AlCr2V6 (space group #12); r²SCAN; calculated band gap: 0.00 eV
Al5As3Se3 (space group #25); HSE06; calculated band gap: 2.07 eV
RuAg2Sr2O6 (space group #12); r²SCAN; calculated band gap: 0.00 eV
RbAgPuBr6 (space group P-31c); HSE06; calculated band gap: 1.41 eV
LaPoCl (space group P4/nmm); r2SCAN+rVV10; calculated band gap: 0.77 eV
ErDy2SmN4 (space group #10); HSE06 (remark: 4f levels left out); calculated band gap: 0.79 eV
Y2O2S (space group #71); r²SCAN; calculated band gap: 3.52 eV [lab value: Y2O2S (P-3m1): band gap 4.8 eV]
TlGeAsO6 (space group #149); HSE06; calculated band gap: 2.31 eV
Ga2Zr2Mg (space group #127); r²SCAN; calculated band gap: 0.00 eV
KAg3ZrS4 (space group P-43m); HSE06; calculated band gap: 2.43 eV
NaCoNbSe3 (space group P21/m); HSE06; calculated band gap: 0.98 eV
Zn3Cs2O4 (space group #72); r²SCAN; calculated band gap: 2.67 eV
SnS2 (space group I-42d); r2SCAN+rVV10; calculated band gap: 2.14 eV [lab value: SnS2 (hexagonal, P-3m1): band gap 2.22 eV (300 K)]
ZnTe (space group Pmmn); HSE06; calculated band gap: 2.17 eV [lab value: ZnTe (cubic, F-43m): band gap 2.26 eV (300 K)]
Au2LaO4 (space group #88); HSE06; calculated band gap: 1.87 eV
SrCa2(TeO3)3 (space group P21); r²SCAN; calculated band gap: 3.78 eV
CuMn4InSe8 (space group F-43m); HSE06; calculated band gap: 0.00 eV
Pa3MnBa4O12 (space group #229); HSE06; calculated band gap: 0.14 eV
Re2SCl12 (space group P21/m); HSE06; calculated band gap: 2.59 eV
NiCsAsF6 (space group #5); HSE06; calculated band gap: 5.18 eV
quadruple perovskite Fe4CdCu3O12; HSE06; calculated band gap: 0.00 eV
Cu2BaSi (space group #160); HSE06; calculated band gap: 0.00 eV
IrNiSrP2 (space group #119); r²SCAN; calculated band gap: 0.00 eV
Zn3Rh4Hf (space group #166); r²SCAN; calculated band gap: 0.00 eV